DFT results

TaMnGe4 (C2/m), (100) surface, 4.1 Å film by LDA => net spin moment 0.36 μB/atom
FeTaO₄ (P2₁/c) by r²SCAN (remark: not the ground state) => net spin moment 0.83 μB/atom
Mn₂Sb (P4/nmm) by PBEsol (remark: not the ground state) => net spin moment 1.65 μB/atom; vs lab value: saturation moment per atom = 0.624 μB (Cu2Sb (C38) type, extrapolated to 0 K, magnetization)
FeCoPd₂(110) surface (Pmmm), 8.8 Å slab by PBE => net spin moment 1.41 μB/atom
PdNi(100) surface (C2/m), 4.3 Å slab by PBE => net spin moment 0.59 μB/atom
RhCo (R-3m), (11-20) surface, 9.1 Å film by PBE => net spin moment 1.20 μB/atom
Co₂Cu(100) surface (I4/mmm), 3.8 Å slab by PW91 => net spin moment 1.25 μB/atom
SbTiO₃(11-20) surface (R3m), 5.6 Å slab by LDA => net spin moment 0.00 μB/atom
L10 NiFe (P4/mmm), (110) surface, 7.1 Å film by PBE => net spin moment 1.69 μB/atom
FeCu (P4/mmm) by LDA (VWN) => net spin moment 1.22 μB/atom; vs lab value: FeCu (alloy, Fm-3m): saturation moment per atom = 1.162 μB (0 K, saturation magnetization)
AgCrS₂(11-20) surface (R3m), 6.9 Å slab by PBE => net spin moment 0.75 μB/atom
IrCo₂Ni(110) surface (Pmmm), 8.4 Å slab by r²SCAN (remark: not the ground state) => net spin moment 1.41 μB/atom
bcc Fe (Im-3m), (001) surface, 5.7 Å film by LDA => net spin moment 2.66 μB/atom
rutile MnF₂(001) surface, 6.6 Å slab by WC (remark: not the ground state) => net spin moment 1.67 μB/atom
MnCoPtNi (Imma) by PBE => net spin moment 1.34 μB/atom
kagome FeGe(10-10) surface, 5.7 Å slab by PBE => net spin moment 0.95 μB/atom
B2 CoFe (Pm-3m), (110) surface, 12.1 Å film by PBEsol => net spin moment 2.25 μB/atom
Ni₃Fe(100) surface (I4/mmm), 5.3 Å slab by PBEsol => net spin moment 1.27 μB/atom
rutile VO₂(001) surface (P4₂/mnm), 7.0 Å slab by PBEsol => net spin moment 0.20 μB/atom
FeNiB₂(010) surface (Amm2), 7.0 Å slab by BLYP => net spin moment 0.26 μB/atom
NiPS₃ (C2/m), sheet, 2 ML by PBE+D3(BJ) (remark: not the ground state) => net spin moment 0.39 μB/atom
jacobsite (MnFe₂O₄) by PBE+U (remark: not the ground state) => net spin moment 2.12 μB/atom; vs lab value: saturation moment per atom = 0.714 μB (spinel, 0 K)
Bi2TiAlO6 (I4mm) by PBE => net spin moment 0.06 μB/atom
face-centered cubic Co by TPSS => net spin moment 1.68 μB/atom; vs lab value: saturation moment per atom = 1.7 μB (fcc, approximate value)